First-principles data

ZrMo2O8 (C2/c) was studied in r2SCAN, where its ΔE$_{f}$ equals -2.58 eV/atom.

Within r2SCAN, SrNiAl2 (Cmcm) is found to have a ΔE$_{f}$ of -0.45 eV/atom.

Pd$_{2}$Ru$_{6}$Cr (Immm, no. 71) was studied in MS-B86bl (remark: doubtful: it includes the strain energy of another functional's geometry), where its ΔE$_{f}$ equals 0.14 eV/atom.

RuZr$_{3}$Hf$_{3}$S (P1, no. 1) was studied in r2SCAN, where its ΔE$_{f}$ equals -0.48 eV/atom.

Within r2SCAN, ZnCd3Hg2O6 (Cm) is found to have a ΔE$_{f}$ of -1.00 eV/atom.

Co$_{5}$Mn (Amm2, no. 38) was studied in PBEsol (remark: doubtful), where its ΔE$_{f}$ equals 0.03 eV/atom.

Ni$_{7}$CoNb$_{4}$ (P$\bar{3}$m1, no. 164) was studied in PET-OMat-S (machine-learned potential), where its ΔE$_{f}$ equals -0.18 eV/atom.

CuYSi (P6$_{3}$/mmc, no. 194) was studied in MACE-MPA-0 (machine-learned potential), where its ΔE$_{f}$ equals -0.68 eV/atom.

Within LDA, platinum ditelluride (PtTe$_{2}$) (P6$_{3}$mc, no. 186) (remark: doubtful: it includes the strain energy of another functional's geometry) is found to have a ΔE$_{f}$ of -0.38 eV/atom. In experiments on PtTe2 (P-3m1), the formation enthalpy is -81 kJ/mol, or -0.28 eV/atom (powder, 298.15 K, calorimetry).

AlCoRh$_{2}$ (Fm$\bar{3}$m, no. 225) was studied in PBEsol, where its ΔE$_{f}$ equals -0.43 eV/atom.

Within PBEsol, Sn$_{2}$CuAs$_{3}$ (Cc, no. 9) is found to have a ΔE$_{f}$ of -0.04 eV/atom.

Within r2SCAN, BaSnS3 (Pnma) (remark: doubtful: it includes the strain energy of another functional's geometry) is found to have a ΔE$_{f}$ of -1.28 eV/atom.

Within PBEsol, HfRhAs (P-62m) is found to have a ΔE$_{f}$ of -0.97 eV/atom.

Within vdW-DF3-opt1, SnPbGeBr6 (P312) is found to have a ΔE$_{f}$ of -1.00 eV/atom.

La$_{2}$AsSe (P4/mmm, no. 123) was studied in PET-MAD-S 1.6 (machine-learned potential), where its ΔE$_{f}$ equals -2.10 eV/atom.

Ru$_{5}$NbTi$_{4}$ (P4/mmm, no. 123) was studied in PBEsol, where its ΔE$_{f}$ equals -0.65 eV/atom.

Within MACE-MPA-0 (machine-learned potential), Ti$_{4}$Ba$_{4}$P$_{7}$N (I$\bar{4}$2m, no. 121) is found to have a ΔE$_{f}$ of -1.01 eV/atom.

Cd$_{2}$SnCaO$_{4}$ (Pmm2, no. 25) was studied in r²SCAN+rVV10 (remark: doubtful: it includes the strain energy of another functional's geometry), where its ΔE$_{f}$ equals -1.68 eV/atom.

Ni6AuAg3Sn2 (P3m1) was studied in PET-OMat-S (machine-learned potential), where its ΔE$_{f}$ equals 0.03 eV/atom.

lanthanum oxide (La$_{2}$O$_{3}$) (R$\bar{3}$c, no. 167) was studied in r²SCAN+D4, where its ΔE$_{f}$ equals -3.69 eV/atom. Measurements on La2O3 (P-3m1) find a formation enthalpy of -1790 kJ/mol, or -3.72 eV/atom (298 K, thermochemical tables).

Within HSE06, VAg$_{3}$Se$_{4}$ (P$\bar{4}$3m, no. 215) is found to have a ΔE$_{f}$ of -0.45 eV/atom.

CoNbTe$_{2}$ (Cmce, no. 64) was studied in LDA (remark: doubtful: it includes the strain energy of another functional's geometry), where its ΔE$_{f}$ equals -0.42 eV/atom.

Within OFR2, Ca6Zn5Sn (Immm) (remark: doubtful: it includes the strain energy of another functional's geometry) is found to have a ΔE$_{f}$ of -0.30 eV/atom.

BiSc$_{6}$Sb$_{2}$Se$_{3}$ (C2/m, no. 12) was studied in PET-MAD-S 1.6 (machine-learned potential), where its ΔE$_{f}$ equals -1.41 eV/atom.